{"formula": "ScTe2", "sg": "C2/m", "case": "titanium dopant on a scandium site (Ti_Sc), 1 in 10", "xc": "HSE06", "density of states within about 0.4 eV of the Fermi level [states/eV per atom]": 0.207}
{"formula": "LaCuS2", "sg": "P3m1", "case": "(11-20) surface, 12.1 Å film", "xc": "HSE12", "remark": "doubtful: it includes the strain energy of another functional's geometry", "surface energy [J/m2]": 0.5}
{"formula": "beta′-TiCu4", "case": "molybdenum dopant on a titanium site (Mo_Ti), 1 in 6", "xc": "HSE06", "density of states within about 0.4 eV of the Fermi level [states/eV per atom]": 0.419}
{"formula": "In2GaAlO6", "sg": "R-3", "xc": "LDA", "remark": "doubtful: it includes the strain energy of another functional's geometry", "formation energy [eV/atom]": -2.3}
{"formula": "ScAl5N6 (10-10)", "sg": "P31m", "case": "4.8 Å film", "xc": "LDA", "remark": "doubtful: it includes the strain energy of another functional's geometry", "surface energy [J/m2]": 2.7}
{"formula": "Rh2Sn3", "sg": "P63/mmc", "xc": "PET-MAD-S 1.6 (machine-learned potential)", "elastic constant C44 [GPa]": 62.22, "Poisson's ratio (Hill average)": 0.339, "longitudinal speed of sound in a polycrystal [km/s]": 4.245, "transverse speed of sound in a polycrystal [km/s]": 2.095, "elastic Debye temperature [K]": 256.1}
{"formula": "CaMg6Y2 (11-20)", "sg": "P6/mmm", "case": "13.5 Å film", "xc": "r2SCAN", "work function [eV]": 3.7}
{"formula": "PtPd2Ni5Ge8", "sg": "Pm", "case": "Ru substituting for Pd (next to 6 Ge, 2 Ni and 2 Pt), 1 in 4", "xc": "PET-OMat-S (machine-learned potential)", "substitution energy [eV]": 0.4}
{"formula": "Zr2NbCN2", "sg": "I4/mmm", "case": "neutral zirconium vacancy (V_Zr), 30-atom cell", "xc": "r2SCAN", "density of states within about 0.4 eV of the Fermi level [states/eV per atom]": 0.237}
{"formula": "Al2Se5", "sg": "C2/m", "case": "neutral Al interstitial, 35-atom cell", "xc": "mTASK", "calculated widest gap near the Fermi level [eV]": 1.636, "calculated gap between filled and empty levels [eV]": 0.000}
{"formula": "CrV2S4", "sg": "P-1", "case": "cobalt dopant on a vanadium site (Co_V), 1 in 8", "xc": "PBEsol+DMFT", "largest lasting moment of a d shell in the paramagnet [μB]": 2.816, "largest instantaneous moment of a d shell [μB]": 3.135}
{"formula": "Cu2GeSe3", "sg": "Cmc21", "case": "(010) surface, 10.1 Å film", "xc": "HSE06", "electron affinity [eV]": 4.2}
{"formula": "VCoGe", "sg": "Pnma", "case": "(010) surface, 3.6 Å film", "xc": "r2SCAN+rVV10", "work function [eV]": 4.8}
{"formula": "W2Mo2S7Te", "sg": "Pm", "case": "bromine dopant on a tellurium site (Br_Te), 1 in 4", "xc": "rVV10", "calculated widest gap near the Fermi level [eV]": 0.664, "calculated gap between filled and empty levels [eV]": 0.000}
{"formula": "MgZrN2", "case": "slab model of the (001) surface, about 11 Å thick ({11-20} on the underlying hexagonal axes), with Cu for the outermost Mg", "xc": "SCAN+rVV10", "density of states within about 0.2 eV of the Fermi level [states/eV per atom]": 0.057}
{"formula": "MoIrCo3Ni3", "sg": "P-4m2", "xc": "PBEsol", "lattice constant a [Å]": 3.563, "lattice constant c [Å]": 7.138}
{"formula": "BaGaAlTe4 (100)", "sg": "P4/nbm", "case": "12.6 Å film", "xc": "HSE06", "ionization energy [eV]": 5.9}
{"formula": "Ca2Ir2Ga", "sg": "Immm", "xc": "TM", "remark": "doubtful: it includes the strain energy of another functional's geometry", "formation energy [eV/atom]": -0.4}
{"formula": "FrLi2As (010)", "sg": "Pmmn", "case": "14.1 Å film", "xc": "HISS", "electron affinity [eV]": 1.8}
{"formula": "CaCo4P2", "sg": "P42/mnm", "case": "neutral Co vacancy, 28-atom cell", "xc": "r2SCAN", "remark": "doubtful", "mean outward shift of the defect site's first shell of neighbours [Å]": -0.002, "largest shift of a host atom [Å]": 0.123}
{"formula": "Y4ZnSe3", "sg": "Pm-3m", "case": "neutral native selenium interstitial (Se_i), 32-atom cell", "xc": "r2SCAN", "calculated gap between filled and empty levels [eV]": 0.000}
{"formula": "Ru7Ir3", "sg": "P-6m2", "xc": "HSE06", "bulk modulus [GPa]": 377}
{"formula": "Ag3LaGa2O6", "sg": "C2/m", "xc": "PBEsol", "remark": "doubtful", "mean electronic relative permittivity": 6.174, "long-wavelength refractive index (mean over directions)": 2.485}
{"formula": "V3Cu (100)", "sg": "Cmmm", "case": "9.2 Å film", "xc": "r2SCAN+D3(BJ)", "density of states within about 0.2 eV of the Fermi level [states/eV per atom]": 0.990}
{"formula": "ordered Ge0.25Si0.75", "sg": "I-42d", "xc": "PBEsol", "volume [Å³/atom]": 21}
{"formula": "Hf4AuZnC2 (11-20)", "sg": "P-6m2", "case": "6.5 Å film", "xc": "PBEsol", "density of states within about 0.2 eV of the Fermi level [states/eV per atom]": 0.639}
{"formula": "Si3Ge2Sn", "sg": "I-4m2", "case": "neutral tin vacancy (V_Sn), 30-atom cell, from the pure elements", "xc": "PET-MAD-S 1.6 (machine-learned potential)", "formation energy [eV]": 1.7}
{"formula": "Co3CdN", "sg": "Pm-3m", "xc": "PBEsol+DMFT", "largest lasting moment of a d shell in the paramagnet [μB]": 0.723, "largest instantaneous moment of a d shell [μB]": 1.525}
{"formula": "LaFeAl2O6", "sg": "R3", "case": "neutral aluminum vacancy (V_Al) (site 2 of 2), 40-atom cell", "xc": "r2SCAN", "remark": "not the ground state", "net spin moment of the cell [μB]": 17, "largest spin moment on one atom [μB]": 4.016}
{"formula": "monoclinic hafnia (100)", "sg": "P21/c", "case": "5.0 Å film", "xc": "HSE06", "mean distance to the nearest neighbour [Å]": 1.988, "distance between the film's outermost nuclei [Å]": 4.180, "shortest distance between two atoms [Å]": 1.928}
{"formula": "Zr5ZnPb3", "sg": "P63/mcm", "xc": "HSE06", "calculated band gap [eV]": 0.0}
{"formula": "niobium mononitride", "sg": "I41md", "xc": "PBEsol", "calculated band gap [eV]": 0.2, "observed": "NbN (Fm-3m): band gap = 0 eV (a metal, no gap)"}